Computed values

Sc-Zr-Bi compound ScZrBi (I4/mmm) / MACE-MPA-0 (machine-learned potential) / volume 24.4 Å³ per atom
Mg-Ti-Ag compound MgTiAg₄ (Cmmm), +1.5% [100] uniaxial strain / HSE06 / volume 17.4 Å³ per atom
Pt2NiAgAl6 (P3m1) / EAM (force field) / volume 16.8 Å³ per atom
baddeleyite-type TiO2 (P21/c) / optB86b-vdW+U / volume 10.0 Å³ per atom [lab value: volume 8.68 Å³/atom (diffraction)]
CdClI (P2₁/m), +1.2% [001] uniaxial strain / LDA (remark: doubtful: it relaxed to a cell whose proportions differ from the given one's by over 8%) / volume 27.6 Å³ per atom
TaNb2MoCo8 (P3m1) / HSE06 (remark: doubtful) / volume 13.3 Å³ per atom
Ni-Cu-In compound Ni₂CuIn₄ (R3̄m) / r2SCAN / volume 18.8 Å³ per atom
CoPd3Sn4 (P-3m1) / r2SCAN / volume 19.2 Å³ per atom
zinc tin selenide (ZnSn₂Se₃) (I4/mmm) / PBEsol / volume 24.2 Å³ per atom
Pd-Al compound Pd₈Al (I4/mmm) / EAM (force field) / volume 14.9 Å³ per atom
tungsten oxide (WO₂) (Pbcn) / r2SCAN / volume 11.0 Å³ per atom [lab value: WO2 (P21/c): volume 11.09 Å³/atom (diffraction)]
yttrium tin carbide (Y₂SnC) (P6₃/mmc), -3.6% [112̄0] uniaxial strain / HSE06 / volume 21.9 Å³ per atom
Ni-Al compound Ni₈Al (I4/mmm) / MACE-MPA-0 (machine-learned potential) / volume 11.1 Å³ per atom
hafnium platinum oxide (HfPtO₄) (Cmmm), P2/m symmetry prior to optimization / SevenNet-0+D3(BJ) (machine-learned potential) / volume 11.9 Å³ per atom
COS (R3m) / HSE06+D3 / volume 22.9 Å³ per atom
CuAg3Au3In3 (P3m1) / PBEsol / volume 19.3 Å³ per atom